Q: What does PBEsol give for LuHfN (P-6m2)?
A: The density of electronic states g(E) within roughly 0.2 eV on either side of the Fermi level is 0.369 states/eV per atom, the shear modulus (VRH average) is 83.71 GPa, the Young's modulus (Voigt–Reuss–Hill average) is 206.9 GPa, the C11 is 296.3 GPa, the C12 is 80.04 GPa and the C13 is 48.71 GPa.

Task: estimate the PBEsol result for Ba2GeSe4 (P21/m).
Answer: average volume per atom 30.0 Å3/atom
As measured, it has a volume of 30.72 Å³/atom (diffraction).

Q: What does r2SCAN give for Li7O2Cl3 (I4/mmm) (external pressure of 6 GPa) (remark: without LO-TO splitting)?
A: The highest Γ-point phonon frequency is 696 cm^-1.

Q: What does r2SCAN give for PdCo8 (I4/mmm) (+3% biaxial strain in the (001) plane, other dimensions held)?
A: The mean NN distance is 2.506 angstrom, the shortest Pd–X distance (X in the first shell) is 2.605 angstrom and the longest Pd–neighbour distance in the first coordination sphere is 2.640 angstrom.